Computed values

r2SCAN meta-GGA run on Mo₂Ti₆SiC₃ (C2, no. 5), neutral Mo vacancy, 24-atom cell, from the pure elements finished: formation energy E_f = 0.46 eV
rMS-RPBEl run on (010) AgPt surface (Pmmn, no. 59), 4.7 Å film finished: D(E) averaged from about 0.2 eV below to about 0.2 eV above EF = 0.702 states/eV per atom
r2SCAN+D3(BJ) run on (101̄0) alpha-UO₃ surface (P3̄m1, no. 164), 9.8 Å film finished: calculated minimum direct band gap = 1.959 eV [measured: bulk UO3 (P21): band gap 2.17 eV (experimental value quoted from Idriss)]
r2SCAN+SOC run on CoMoTi₂ (Fm3̄m, no. 225), Sc replacing Ti, 1 in 16 finished: substitution energy E_sub = 1.05 eV
SOGGA run on Pt3Al (Pm-3m), Ge substituting for Al, 1 in 8 finished: substitution energy E_sub = 1.42 eV
PET-OMat-S (machine-learned potential) run on NiIr₉V₂ (P4/mmm, no. 123), neutral Ni vacancy, 48-atom cell, from the pure elements finished: formation energy E_f = 1.60 eV
HSE06 hybrid DFT run on Ga₂Pt₃Sr (P6/mmm, no. 191) finished: atomic volume = 18.4 Å³/atom
HSE06 hybrid DFT run on AlGa₅P₄As₂ (Pm, no. 6) finished: calculated largest spacing between adjacent energy levels near the Fermi level = 2.018 eV, calculated energy separation between the highest filled and lowest empty states = 2.018 eV
DFT (PBEsol) run on Bi₂Se₃ (R3̄c, no. 167), neutral Bi on the Se site, 30-atom cell, Se-rich finished: formation energy E_f = 2.46 eV
r2SCAN+SOC run on A15 InNb₃, Re replacing Nb, 1 in 24 (remark: doubtful: it includes the strain energy of another functional's geometry) finished: substitution energy E_sub = 0.19 eV
DFT (PBEsol) run on NbTi₄HfN₆ (P3m1, no. 156), Bi replacing Ti (site 1 of 4), 1 in 16 finished: substitution energy E_sub = 8.95 eV
HSE06 hybrid DFT run on TlKTe₂ (I4/mcm, no. 140) finished: harmonic mean of the directional hole effective masses = 0.631 m_0